[HSE03] AlH3 (Pnnm), (010) surface, 11.0 Å film: calculated lowest direct bandgap = 3.792 eV; vs lab value: bulk AlH3 (R-3c): optical gap 3.72 eV (powder, UV-vis diffuse reflectance absorption edge)
[DFT-r2SCAN] hexagonal-diamond germanium, (11-20) surface plane, d_slab = 10.0 Å, hydrogen termination: calculated lowest direct bandgap = 1.562 eV
[DFT-r2SCAN] ordered Sn0.2Ge0.8Se0.2Te0.8 (R3m, no. 160), (11-20) surface plane, film thickness 8.4 Å: calculated lowest direct bandgap = 1.024 eV
[DFT-PBE] ordered Ga0.5Al0.5As0.5Sb0.5 (R3m, no. 160), (11-20) surface plane, film thickness 8.5 Å: calculated lowest direct bandgap = 0.922 eV
[PBE0@PBE] Ga3As2Sb (Imm2): calculated lowest direct bandgap = 1.334 eV
[HSE06@PBE] ordered H2Cd0.5Zn0.5O2 (P2/m, no. 10): calculated lowest direct bandgap = 3.877 eV
[HSE06@PBE] low cristobalite (silicon(IV) oxide), (0 0 1) surface plane, film thickness 12.0 Å: calculated lowest direct bandgap = 5.802 eV; vs lab value: bulk SiO2 (P42/mnm): optical gap 8.75 eV (single crystal, 290 K, optical absorption threshold)
[HSE06@PBE] β-trigermanium tetranitride, (0001) surface plane, film thickness 7.8 Å: calculated lowest direct bandgap = 1.769 eV
[HSE06@PBE] Sb2SeTe2 (R3m, no. 160), two-dimensional crystal, 2L: calculated lowest direct bandgap = 0.639 eV; vs lab value: bulk Sb2SeTe2 (alloy, R-3m): band gap 0.38 eV (4.2 K, infrared transmission)
[revPBE] W2SSe3 (P2/m): calculated lowest direct bandgap = 1.188 eV
[DFT-HSE06] CdHgZnSe3 (P3m1), (11-20) surface, 6.4 Å film: calculated lowest direct bandgap = 2.071 eV
[HSE06@PBE] BaMoS4 (I4_1/a, no. 88): calculated lowest direct bandgap = 2.115 eV
[RPBE] ordered Ge0.4Si0.6 (C2/m, no. 12): calculated lowest direct bandgap = 0.925 eV
[DFT-PBEsol] boron thiophosphate (I-4, no. 82), (1 0 0) surface plane, film thickness 7.9 Å: calculated lowest direct bandgap = 2.187 eV; vs lab value: bulk BPS4 (alloy, Ibam): band gap 3.3 eV (UV-vis-NIR spectroscopy)
[HSE03] ordered In0.6Al0.4As (R3m, no. 160), (11-20) surface plane, film thickness 6.3 Å: calculated lowest direct bandgap = 1.071 eV
[DFT-HSE06] rock-salt YN (Fm-3m), (110) surface, 8.6 Å film: calculated lowest direct bandgap = 0.851 eV; vs lab value: bulk YN (Fm-3m): smallest direct gap 1.45 eV (powder, optical absorption edge)
[DFT-PBEsol] TiSiC2 (P6_3mc, no. 186): calculated lowest direct bandgap = 1.172 eV
[HSE06@PBE] calcium diiodide (Pnnm, no. 58), (0 0 1) surface plane, film thickness 4.5 Å: calculated lowest direct bandgap = 5.194 eV
[HSE06@PBE] β-trisilicon tetranitride, (0001) surface plane, film thickness 4.4 Å: calculated lowest direct bandgap = 2.827 eV; vs lab value: bulk Si3N4 (cubic spinel, Fd-3m): band gap 4.8 eV (powder, soft X-ray absorption and emission spectroscopy)
[DFT-r2SCAN] ordered Cd0.2Zn0.8Se (R3m, no. 160), (11-20) surface plane, film thickness 4.1 Å: calculated lowest direct bandgap = 2.652 eV; vs lab value: Cd0.2Zn0.8Se (alloy, zincblende, F-43m): band gap 2.37 eV (film, 300 K, spectroscopic ellipsometry)
[DFT-HSE06] ordered RuGe0.5Si0.5 (P2_1, no. 4) (remark: doubtful: the step to a band edge, which was taken from another method's bands, may not hold here): calculated lowest direct bandgap = 0.794 eV; vs lab value: RuGe0.5Si0.5 (alloy, P213): band gap 0.2 eV (electrical transport)
[HSE06@PBE] ordered CsCl0.5Br0.5 (R-3m, no. 166): calculated lowest direct bandgap = 5.555 eV
[DFT-HSE06] Si2GeN4 (P21/m), (010) surface, 7.5 Å film: calculated lowest direct bandgap = 2.062 eV
[DFT-HSE06] ordered Mg0.75Zn0.25O (C2/m, no. 12): calculated lowest direct bandgap = 5.565 eV